Mn2CoCuSb2 in R3m, rhombohedral by DFT-PBE → a 4.204 Å, lattice parameter c 20.62 Å, mass per unit volume 7.509 g/cc, nearest-neighbor distance averaged over all atoms 2.525 Å
Ni4B3 in Pnma, +1.6% biaxial strain in the (010) plane by DFT-PBEsol → a 12.00 Å, length of lattice vector b 2.925 Å, lattice parameter c 6.596 Å, mass per unit volume 7.667 g/cc, nearest-neighbor distance averaged over all atoms 1.991 Å, minimum first-shell coordination distance d_min of B 1.776 Å; vs expt.: Ni4B3 (Pnma): a = 11.954, b = 2.982, c = 6.568 Å (diffraction, on the paper's own axes); unstrained Ni4B3 (o-Ni4B3, orthorhombic, Pnma): density 7.55 g/cm³
wurtzite GaAs in P63mc, +3.6% uniaxial strain along [0001] by DFT-PBEsol → a 3.969 Å, lattice parameter c 6.811 Å, mass per unit volume 5.169 g/cc, nearest-neighbor distance averaged over all atoms 2.458 Å, minimum first-shell coordination distance d_min of As 2.458 Å, longest As–neighbour distance in the first coordination sphere 2.517 Å; vs expt.: unstrained GaAs (P63mc): a = 3.989, c = 6.564 Å (powder); unstrained GaAs (cubic, F-43m): density 5307 kg/m³ (single crystal)
La2NiSiS6 in P4/mmm, tetragonal, under an applied pressure of 5 GPa by DFT-PBEsol → a 4.465 Å, lattice parameter c 8.888 Å, mass per unit volume 5.220 g/cc, nearest-neighbor distance averaged over all atoms 2.394 Å, minimum first-shell coordination distance d_min of S 2.220 Å, longest S–neighbour distance in the first coordination sphere 2.232 Å
TiSn2S2Se4 in P3m1, trigonal, +2% uniaxial strain parallel to [11-20] by PBE+D3(BJ) → a 3.682 Å, lattice parameter c 17.60 Å, mass per unit volume 5.285 g/cc, nearest-neighbor distance averaged over all atoms 2.612 Å, minimum first-shell coordination distance d_min of S 2.575 Å, longest S–neighbour distance in the first coordination sphere 2.603 Å
Sn3Si3C4Ge2 in Cm, +3% biaxial strain in the (001) plane by DFT-PBEsol → a 13.95 Å, length of lattice vector b 3.583 Å, lattice parameter c 8.373 Å, mass per unit volume 5.258 g/cc, nearest-neighbor distance averaged over all atoms 2.066 Å, minimum first-shell coordination distance d_min of Ge 2.322 Å
Pb3HfTi2O9 in Cmmm, at 4 GPa by DFT-r2SCAN → a 5.615 Å, length of lattice vector b 16.84 Å, lattice parameter c 3.993 Å, mass per unit volume 9.149 g/cc, nearest-neighbor distance averaged over all atoms 2.090 Å, minimum first-shell coordination distance d_min of O 1.907 Å
Pt4GeSi3 in Pm, +1.6% uniaxial strain along [010] by DFT-PBE → a 5.678 Å, length of lattice vector b 3.707 Å, lattice parameter c 6.012 Å, mass per unit volume 12.30 g/cc, nearest-neighbor distance averaged over all atoms 2.443 Å, minimum first-shell coordination distance d_min of Pt 2.414 Å
KLaZr2O6 in I-42m by DFT (LDA) → a 5.658 Å, lattice parameter c 8.331 Å, mass per unit volume 5.685 g/cc, nearest-neighbor distance averaged over all atoms 2.173 Å, minimum first-shell coordination distance d_min of La 2.406 Å, longest La–neighbour distance in the first coordination sphere 2.406 Å
bismuth scandate in Pnma, orthorhombic, -3% uniaxial strain parallel to [100] by DFT-PBEsol → a 5.667 Å, length of lattice vector b 8.072 Å, lattice parameter c 5.600 Å, mass per unit volume 7.830 g/cc, nearest-neighbor distance averaged over all atoms 2.130 Å, minimum first-shell coordination distance d_min of Sc 2.087 Å
In3Se2S in Cm, monoclinic by PBE+D3(BJ) → a 20.07 Å, length of lattice vector b 3.985 Å, lattice parameter c 9.469 Å, mass per unit volume 5.216 g/cc, nearest-neighbor distance averaged over all atoms 2.599 Å, lattice parameter β (conventional cell) 116.0 deg
TiCrC2 in R-3m, -1.6% biaxial strain in the (11-20) plane by DFT-PBEsol → a 2.902 Å, lattice parameter c 14.19 Å, mass per unit volume 5.887 g/cc, nearest-neighbor distance averaged over all atoms 2.023 Å, minimum first-shell coordination distance d_min of C 2.004 Å, longest C–neighbour distance in the first coordination sphere 2.105 Å
Fe5Ni3 in C2, monoclinic by DFT-PBEsol → a 4.868 Å, length of lattice vector b 14.71 Å, lattice parameter c 2.443 Å, mass per unit volume 8.674 g/cc, nearest-neighbor distance averaged over all atoms 2.416 Å, lattice parameter β (conventional cell) 94.52 deg
TiNiGe2 in Pmn21, orthorhombic, -2.25% uniaxial strain parallel to [100] by DFT-PBEsol → a 3.785 Å, length of lattice vector b 5.871 Å, lattice parameter c 5.144 Å, mass per unit volume 7.316 g/cc, nearest-neighbor distance averaged over all atoms 2.428 Å, minimum first-shell coordination distance d_min of Ti 2.555 Å
vanadium mononitride in P63/mmc, hexagonal, initial space group P63/mmc by DFT-PBE → a 2.751 Å, lattice parameter c 10.59 Å, mass per unit volume 6.215 g/cc, nearest-neighbor distance averaged over all atoms 2.064 Å, minimum nearest-neighbour distance for V 2.060 Å; vs expt.: VN (Fm-3m): density 6.13 g/cm³ (298 K)
aluminum nitride by DFT-PBEsol → a 3.114 Å, lattice parameter c 4.984 Å, mass per unit volume 3.253 g/cc, nearest-neighbor distance averaged over all atoms 1.891 Å, minimum first-shell coordination distance d_min of Al 1.891 Å, longest Al–neighbour distance in the first coordination sphere 1.904 Å; vs expt.: a = 3.112, c = 4.982 Å (wurtzite), density 3.3 g/cm³ (ceramic, AlN > 97%)
ordered CdS0.8Te0.2 in I-4m2, tetragonal by DFT-PBEsol → a 4.234 Å, lattice parameter c 29.58 Å, mass per unit volume 5.124 g/cc, nearest-neighbor distance averaged over all atoms 2.562 Å
Hf4CN3 in Cmmm, orthorhombic by DFT-r2SCAN → a 6.434 Å, length of lattice vector b 9.085 Å, lattice parameter c 3.209 Å, mass per unit volume 13.60 g/cc, nearest-neighbor distance averaged over all atoms 2.259 Å, minimum first-shell coordination distance d_min of Hf 2.245 Å
Ru3Cu3Al2 in R-3m, rhombohedral by DFT-PBE → a 4.252 Å, lattice parameter c 20.66 Å, mass per unit volume 8.436 g/cc, nearest-neighbor distance averaged over all atoms 2.570 Å
Rb2AgSbCl6 in Fm-3m, cubic, ε_biax = +2.4% in the (111) plane by DFT-r2SCAN → a 10.68 Å, mass per unit volume 3.346 g/cc, nearest-neighbor distance averaged over all atoms 2.864 Å, minimum first-shell coordination distance d_min of Ag 2.694 Å, longest Ag–neighbour distance in the first coordination sphere 2.694 Å, strain perpendicular to the (111) plane -2.835 %
Pt2Si3 in P63/mmc, hexagonal by DFT-PBE → a 3.939 Å, lattice parameter c 12.09 Å, mass per unit volume 9.699 g/cc, nearest-neighbor distance averaged over all atoms 2.478 Å, minimum first-shell coordination distance d_min of Si 2.434 Å, longest Si–neighbour distance in the first coordination sphere 2.652 Å; vs expt.: Pt2Si3 (P63/mmc): a = 3.841, c = 11.924 Å (film, X-ray diffraction)
Nb2MnB2 in P4/mbm, spins ferromagnetic by DFT-PBEsol → a 5.800 Å, lattice parameter c 3.278 Å, mass per unit volume 7.904 g/cc, nearest-neighbor distance averaged over all atoms 2.153 Å
SnGeSiN4 in Pm, monoclinic, ε_biax = +1.5% in the (100) plane by DFT-PBE → a 8.150 Å, length of lattice vector b 3.194 Å, lattice parameter c 8.391 Å, mass per unit volume 4.831 g/cc, nearest-neighbor distance averaged over all atoms 1.834 Å, minimum first-shell coordination distance d_min of Sn 2.001 Å
palladium disulfide, two-dimensional crystal by DFT-r2SCAN → a 5.428 Å, length of lattice vector b 5.538 Å, nearest-neighbor distance averaged over all atoms 2.166 Å, z_max − z_min of the atomic positions 1.275 Å